r2SCAN0 predicts that monoclinic GaAg2NaF6 (P21/c, no. 14) (remark: without LO-TO splitting) has a highest phonon wavenumber at q = 0 (without LO–TO splitting) of 556 cm^-1.
DFT (r2SCAN) gives triclinic ZnCu2SiTeS3 (P1, no. 1) (remark: without LO-TO splitting) a highest phonon wavenumber at q = 0 (without LO–TO splitting) of 474 cm^-1.
r2SCANh predicts that trigonal CuTbTe2 (P3m1, no. 156) (remark: without LO-TO splitting) has a highest phonon wavenumber at q = 0 (without LO–TO splitting) of 162 cm^-1.
r2SCAN0 predicts that cubic BeCd3Te4 (P-43m, no. 215) (remark: without LO-TO splitting) has a highest phonon wavenumber at q = 0 (without LO–TO splitting) of 396 cm^-1.
HSE06+D3 gives Ga5Er3O12 garnet (remark: without LO-TO splitting) a highest phonon wavenumber at q = 0 (without LO–TO splitting) of 783 cm^-1.
hybrid DFT (HSE06) gives orthorhombic Ti2CaBaO6 (Amm2, no. 38) (remark: without LO-TO splitting) a highest phonon wavenumber at q = 0 (without LO–TO splitting) of 773 cm^-1.
DFT (r2SCAN) gives orthorhombic PbSr2O4 (Pbam, no. 55) (remark: without LO-TO splitting) a highest phonon wavenumber at q = 0 (without LO–TO splitting) of 533 cm^-1.
hybrid DFT (HSE06) predicts that rhombohedral GaCdSbTe (R3m, no. 160) (remark: without LO-TO splitting) has a highest phonon wavenumber at q = 0 (without LO–TO splitting) of 209 cm^-1.
DFT (r2SCAN) gives monoclinic WNiO4 (P2/c, no. 13) (remark: without LO-TO splitting) a highest phonon wavenumber at q = 0 (without LO–TO splitting) of 874 cm^-1. In the lab, WNiO4 (P2/c) shows a highest zone-centre phonon of 892 cm⁻¹ (monoclinic wolframite, single crystal, 300 K, polarized Raman scattering).
DFT (r2SCAN) gives tetragonal In3ScS6 (I41/amd, no. 141) (remark: without LO-TO splitting) a highest phonon wavenumber at q = 0 (without LO–TO splitting) of 373 cm^-1.
DFT (r2SCAN) gives monoclinic Cu2GeS3 (remark: without LO-TO splitting) a highest phonon wavenumber at q = 0 (without LO–TO splitting) of 398 cm^-1.
PBEsol+U gives Magnéli phase V4O7 (remark: without LO-TO splitting) a highest phonon wavenumber at q = 0 (without LO–TO splitting) of 724 cm^-1.
HSEsol predicts that tetragonal BeCd4Te5 (I-4, no. 82) (remark: without LO-TO splitting) has a highest phonon wavenumber at q = 0 (without LO–TO splitting) of 431 cm^-1.
HSEsol gives tetragonal Al2GeTe (I-42d, no. 122) (remark: without LO-TO splitting) a highest phonon wavenumber at q = 0 (without LO–TO splitting) of 396 cm^-1.
r2SCANh gives hexagonal Zr3Mg2O8 (P63mc, no. 186) (remark: without LO-TO splitting) a highest phonon wavenumber at q = 0 (without LO–TO splitting) of 682 cm^-1.
DFT (r2SCAN) predicts that calcium ferrite-type Al2MgO4 (Pnma, no. 62) (remark: without LO-TO splitting) has a highest phonon wavenumber at q = 0 (without LO–TO splitting) of 865 cm^-1. Experiment gives Al2MgO4 (cubic spinel, Fd-3m) a highest zone-centre phonon of 768 cm⁻¹ (single crystal, confocal Raman).